Computed values

Calculations on zinc-blende BeS in F-43m with GGA-PBEsol yield an a of 4.840 Å, a density of 2.406 g/cc and a mean nearest-neighbour distance of 2.096 Å. As measured, it has a = 4.865 Å (sphalerite, 298 K) and a density of 2.36 g/cm³ (ZnS type). Calculations on Ti₂CaBaO₆ in P4mm with PW91 yield a cell volume per atom of 13 Å^3/atom. Calculations on Zn₃P₂O₈ in C2/c (ε_[001] = +2.4%, uniaxial) with GGA-PBE yield an E_strained − E_unstrained of 0.857 meV/atom and a uniaxial stress (tension positive) of 1.064 GPa. Calculations on sodium metaaluminate in R3̄m with PET-MAD-S 1.6 (machine-learned potential) yield a cell volume per atom of 11 Å^3/atom. Calculations on CdI2-type tin(IV) selenide (+3% uniaxial deformation along [11̄00], cell otherwise fixed) with GGA-PBE yield a theoretical energy band gap of 0.3 eV. Experiment gives unstrained SnSe2 (P-3m1) a band gap of 1.0 eV. With GGA-PBE, we obtain for Ti₂Ge in R3̄m a formation energy from the elements of -0.1 eV/atom. Calculations on titania in Fd3̄m with GFN1-xTB (tight binding) yield a cell volume per atom of 21 Å^3/atom. Measurements on TiO2 (P42/mnm) find a volume of 10.39 Å³/atom (diffraction). Calculations on Ga₄Al₂P₃As₃ in P1 (-3% uniaxial deformation along [010], cell otherwise fixed) with PET-MAD-S 1.6+D3(BJ) (machine-learned potential) yield an E_strained − E_unstrained of 8.734 meV/atom and a uniaxial stress (tension positive) of -4.502 GPa.